Crystal & Space group & Case & Theory & Remark & Result & lab value \\
\hline
FeB-type HfSi & Pnma, no. 62 & - & GGA-PBE & - & D(E) averaged from about 0.4 eV below to about 0.4 eV above E$_{F}$ 0.272 states/eV per atom & - \\
InTe & - & sheet & GGA-PBEsol & - & EA 3.80 eV & - \\
MoRe$_{2}$O$_{9}$ & P4/mmm, no. 123 & - & MACE-MPA-0 (machine-learned potential) & - & isotropic shear modulus μ (Hill approximation) 111.3 GPa; E$_{Hill}$ 283.1 GPa; elastic constant C$_{11}$ 550.5 GPa; elastic constant C$_{12}$ 39.38 GPa; elastic constant C$_{13}$ 34.54 GPa; elastic constant C$_{33}$ 546.6 GPa & - \\
C & - & sheet, +4.8% uniaxial strain in its plane, at right angles to a shortest lattice vector & SCAN & - & E$_{vac}$ − E$_{VBM}$ 4.40 eV & - \\
AgSn & Pm-3m & on the lattice of AgPb & r²SCAN & - & D(E) averaged from about 0.2 eV below to about 0.2 eV above E$_{F}$ 0.352 states/eV per atom; Fermi-surface average of v$_{F}$ 12.07 10⁵ m/s & - \\
Rb$_{2}$WCl$_{6}$ & Fm$\bar{3}$m, no. 225 & - & GGA-PBEsol & - & average volume per atom 26.6 Å3/atom & volume = 27.42 Å³/atom (293 K, diffraction) \\
Sc2InGaO6 & Cm & +2.4% biaxial strain in the (001) plane, other dimensions held & GGA-PBEsol & doubtful & m$_{h}$* (harmonic average over directions) 1.692 m₀ & - \\
LaYGa2O6 & P4/mmm & - & r²SCAN & - & isotropic shear modulus μ (Hill approximation) 113.7 GPa; E$_{Hill}$ 287.7 GPa; elastic constant C$_{11}$ 353.9 GPa; elastic constant C$_{12}$ 133.7 GPa; elastic constant C$_{13}$ 126.4 GPa & - \\
Li4NaF5 & R-3m & - & PET-MAD-S 1.6 (machine-learned potential) & - & frequency of the lowest Γ-point optical mode (negative values denote imaginary frequencies) 99.92 cm⁻¹ & - \\
IrCo$_{3}$Si$_{4}$ & R3, no. 146 & - & r²SCAN & - & frequency of the lowest Γ-point optical mode (negative values denote imaginary frequencies) 146.5 cm⁻¹ & - \\
AsGa$_{2}$AlN$_{4}$ & P$\bar{4}$m2, no. 115 & - & GGA-PBEsol & - & frequency of the lowest Γ-point optical mode (negative values denote imaginary frequencies) -187.8 cm⁻¹ & - \\
GaHg & P2$_{1}$3, no. 198 & uniaxial strain ε = -2% along [001] & GGA-PBE & - & theoretical band gap 0.00 eV & - \\